Task: estimate the r2SCAN result for GeO2 (I41/amd).
Answer: calculated band gap 3.0 eV
Experiment gives GeO2 (rutile, P42/mnm) a band gap of 4.68 eV.

Task: estimate the r2SCAN result for WSnSi (No. 8).
Answer: density of states within about 0.4 eV of the Fermi level 0.202 states/eV per atom

Q: What does PET-OMat-S (machine-learned potential) give for Be3NBi (No. 47)?
A: The shear modulus (Hill average) is 42.31 GPa, the Young's modulus (Hill average) is 110.4 GPa, the Poisson's ratio (Hill average) is 0.304, the longitudinal speed of sound in a polycrystal is 4.867 km/s, the transverse speed of sound in a polycrystal is 2.581 km/s and the elastic Debye temperature is 364.6 K.

Q: What does PET-OMAD-S+D3(BJ) (machine-learned potential) give for cadmium silicon phosphide chalcopyrite (remark: without LO-TO splitting)?
A: The top optical phonon is 493 cm⁻¹.

Q: What does r2SCAN give for lanthanum aluminate (No. 74)?
A: The volume is 11 Å³ per atom.
In the lab, LaAlO3 (Pm-3m) shows a volume of 11.11 Å³/atom (diffraction).

Task: estimate the revTPSS result for Li2MnCoAs2 (No. 115) (remark: doubtful).
Answer: net moment 0.3 μB per atom

Task: estimate the PBEsol result for TiIr3O8 (No. 65) (uniaxial [001] strain of +2%).
Answer: volume 11 Å³ per atom

Task: estimate the PBE result for Cs2PdI2F4 (No. 12) (remark: doubtful: the cell may not be fully relaxed).
Answer: calculated band gap 0.6 eV

Task: estimate the PET-OMat-S (machine-learned potential) result for Na6LiAgS4 (No. 12) (+2% (010) biaxial strain).
Answer: energy relative to the unstrained cell 3.168 meV/atom and mean in-plane stress, positive in tension 1.059 GPa

Q: What does SCAN give for La2CdSiO6 (No. 123) (remark: doubtful)?
A: The density of states within about 0.2 eV of the Fermi level is 0.048 states/eV per atom.

Task: estimate the SevenNet-l3i5 (machine-learned potential) result for RuCo5 (No. 164) (-3.6% (0001) biaxial strain).
Answer: volume 11 Å³ per atom

Task: estimate the r2SCAN result for niobium pentoxide (No. 10) (uniaxial [010] strain of -2%).
Answer: longest distance from O to its first shell of neighbours 2.220 Å and mean transverse strain 0.455 %